DFT results

lanthanum iridium germanide LaIrGe (P63/mmc) by DFT-r2SCAN => unscreened free-carrier plasma energy ħω_p 4.06 eV, minimum unscreened ħω_p over polarizations 3.38 eV, lowest plasmon frequency 13.97 eV, quasi-static Q_LSPR (−ε_1/ε_2) at 633 nm 0.04, solar energy absorption of an opaque layer 43 %, T_lum (film thickness 10 nm) 33 %
As1 Cl6 Na1 Tl2 (R-3) by r2SCAN+rVV10 => DOS effective mass m_d* of the conduction band 1.8 m_0, conduction band effective density of states N_c at 300 K 6.1e+19 cm^-3, energy offset of the second conduction band from the first 0.48 eV, effective mass of a hole (m*_h) 4.1 m_0, effective hole mass for density of states calculations 11 m_0, N_v at 300 K 9.7e+20 cm^-3
Ge4 N3 Sc10 (I4/mmm) by DFT-r2SCAN => Sc 3d contribution to N(E_F) in states per eV per Sc atom 0.91, Ge 4s contribution to N(E_F) in states per eV per Ge atom 0.009, Ge 4p contribution to N(E_F) in states per eV per Ge atom 0.12, N 2p contribution to N(E_F) in states per eV per N atom 0.048
LiCu2AsSe4 (I-42m) by DFT-r2SCAN => energy separation between the two highest valence bands 0.00 eV
ScZnGa5 intermetallic (P4/mmm) by DFT-r2SCAN => Ga 4p electron count per atom (filled states) 2.1, gallium 4p band centre (filled states only, Fermi level at zero) -4.04 eV
La5RhTe4 (I4/mmm) by r2SCAN+rVV10 (remark: metallic, and in good metals electrons carry most of the heat) => B/G 2.00, speed of longitudinal sound waves 3.75 km s⁻¹, shear wave velocity 2.06 km s⁻¹, Debye-averaged speed of sound 2.29 km s⁻¹, Debye temperature θ_D 214 K, κ_min 0.43 W/mK
cubic perovskite potassium cadmium fluoride by DFT-r2SCAN => volume per atom 16.9 Å³ per atom [measured: KCdF3 (Pnma): volume = 16.13 Å³/atom (diffraction)]
lanthanum platinum germanide La6Pt3Ge (P21/m) by DFT-r2SCAN => ⟨V_Bader⟩(La) 26.4 Å^3, ⟨V_Bader⟩(Pt) 36.8 Å^3, ⟨V_Bader⟩(Ge) 36.9 Å^3
NaPb2RhO6 (R3) by DFT-r2SCAN => Re ε_r at 633 nm wavelength 5.9, imaginary dielectric function ε_2(633 nm) 5.6
tetragonal CsPb2Br5 (I4/mcm) by r2SCAN shifted to the HSE06 gap + spin-orbit coupling => ordinary refractive index at 589 nm 2.37, refractive index n_c at 589 nm 2.25
TlMnAsI6 (P312) by r2SCAN+U+rVV10 => formation enthalpy -0.49 eV/atom
nickel bismuth telluride Ni2BiTe (P-6m2) by DFT-r2SCAN => unscreened free-carrier plasma energy ħω_p 5.04 eV, minimum unscreened ħω_p over polarizations 4.59 eV, lowest plasmon frequency 16.85 eV, quasi-static Q_LSPR (−ε_1/ε_2) at 633 nm 0.58, solar energy absorption of an opaque layer 34 %, T_lum (film thickness 10 nm) 31 %